Calculated properties

[PET-OMat-S (machine-learned potential)] TiMo2Si2Ge4 [C2]: bulk modulus = 155 GPa
[EV93] Sc5Co4Pd [P4/mmm]: average DOS within approximately ±0.2 eV of the Fermi level = 0.620 states/eV per atom
[DD-r2SCANH] tetragonal LaVO4 [I41/amd], bismuth on the vanadium site, substituted fraction x = 1/6: calculated largest spacing between adjacent energy levels near the Fermi level = 4.374 eV, calculated HOMO-LUMO energy gap ΔE_HL = 4.374 eV; vs observed: undoped LaVO4 (monoclinic monazite, P21/c): band gap = 3.5 eV (powder)
[r2SCAN meta-GGA] KHO [P21/c], (010) surface, 5.9 Å film: surface energy per unit area = 0.38 J m⁻²
[HSE06 hybrid DFT] YAlO3 [R-3c], neutral vacancy on the aluminum sublattice, vs. pure elements, 40 atoms/cell: formation enthalpy = 14.05 eV
[r2SCAN+D3(BJ)] NbOCl2Br [C2], selenium on the bromine site, substituted fraction x = 1/6: length of lattice vector a = 12.72 Å, b = 3.889 Å, c-axis length = 11.02 Å, mean distance between the dopant and the closest atom = 2.462 Å, volumetric strain based on volume per atom = 0.159 %
[DFT-LDA] Zr2Se [P63/mmc], tellurium on the selenium site, substituted fraction x = 1/8: average DOS within approximately ±0.4 eV of the Fermi level = 0.626 states/eV per atom
[HSE06 hybrid DFT] Ta4CuTe4Se4 [I-4m2]: average DOS within approximately ±0.4 eV of the Fermi level = 0.539 states/eV per atom
[DFT (PBEsol)] Li4SiGeS6 [Cm]: formation energy from the elements = -0.97 eV/atom
[DFT (PBEsol)] CuSn2 [Fm-3m]: mean atomic volume = 21.7 Å3/atom
[MS1] CaNiCN [P4/nmm], boron on the nitrogen site, substituted fraction x = 1/8: average DOS within approximately ±0.4 eV of the Fermi level = 0.316 states/eV per atom
[r2SCAN meta-GGA] Cu2SiS2Se [Imm2]: CBM effective mass = 0.33 m0
[GW (G₀W₀@r2SCAN)] RbScCr2O8 [C2/m], neutral interstitial chromium, 36-atom supercell (remark: doubtful): calculated largest spacing between adjacent energy levels near the Fermi level = 1.863 eV
[r2SCAN meta-GGA] Si3C2 [Imm2]: density = 3.046 g/cm^3, average nearest-neighbor distance = 1.939 Å, length of lattice vector a = 3.148 Å, b = 16.39 Å, c-axis length = 4.576 Å, average distance d_avg from Si to the 2 nearest atoms = 1.969 Å
[DFT (PBEsol)] Ca3Al2Si2 [C2/m], indium on the aluminum site, substituted fraction x = 1/10: average DOS within approximately ±0.4 eV of the Fermi level = 0.349 states/eV per atom
[HSE06+D3] ZrSnS3Se [Cm], two-dimensional (2D) nanosheet, 2-layer stack (remark: doubtful): valence band maximum below the vacuum level = 6.89 eV